Simulation summary

Formula, Space group, System, measured, Functional, Remark, Result
trigonal CdGe2I6, P-3m1, -, -, revPBE, -, calculated direct band gap 2.098 eV
Pt2PdNiSi4, Pm, -, -, MACE-MPA-0 (machine-learned potential), -, isotropic shear modulus μ (Hill approximation) 70.97 GPa; Hill-averaged Young's modulus 187.1 GPa
monoclinic Al3In2P3Sb2, Cm, -, -, DFT (PBEsol), doubtful, harmonic mean of the directional hole effective masses 0.185 m₀
BaSrNbTiO6, P4mm, -1.2% biaxial strain in the (001) plane, -, DFT (PBEsol), -, electronic density of states near the Fermi level (within about 0.2 eV) 0.191 states/eV per atom; E_strained − E_unstrained 5.044 meV per atom; average in-plane stress (tensile positive) -5.071 GPa
rhombohedral ordered Sn3P0.5As1.5, R-3m, at 1 GPa, -, r2SCAN meta-GGA, -, V/N 29 Å3/atom
NaAlSiO4, P63, -, -, r2SCAN meta-GGA, doubtful, harmonic mean of the directional hole effective masses 1.974 m₀
trigonal ordered InSe0.75S0.25, P3m1, -, -, PBE+D3(BJ), -, V/N 28 Å3/atom
orthorhombic ordered Mg0.25Zn0.75O, Amm2, -1% uniaxial strain along [010], "Mg0.25Zn0.75O (alloy, wurtzite, P63mc): band gap 3.8 eV (film, 300 K, optical absorption)", HSE06@PBE, -, calculated bandgap energy 3.0 eV
rhombohedral ErNbC2, R-3m, -, -, r2SCAN meta-GGA, -, net magnetization 0.7 Bohr magnetons per atom
trigonal ordered Hf0.5Zr0.5S2, P-3m1, -3% uniaxial strain along [1-100], -, HSE06@PBE, -, calculated bandgap energy 1.5 eV
orthorhombic Sr2HfTiO6, Amm2, +1.5% shear strain between [001] and [100], -, WC, -, m_e* 1.75 m₀
cubic Zn3As2 (zinc arsenide), Pn-3m, -, volume 19.61 Å³/atom (diffraction), DFT (PBEsol), -, V/N 20 Å3/atom
orthorhombic CsRbSr2Cl6, Amm2, -, -, HSE06@PBE, -, calculated bandgap energy 6.6 eV
tetragonal Al4P2AsSb, P-42m, -, -, HSE06 hybrid DFT, -, calculated direct band gap 1.196 eV
hexagonal MoSSe, P63mc, -, -, PBE+D3(BJ), -, m_e* 0.55 m₀
monoclinic TaNb2P3, Cm, -3% uniaxial strain along [010], -, DFT (PBEsol), -, E_strained − E_unstrained 12.52 meV per atom; uniaxial normal stress (compression negative) -8.265 GPa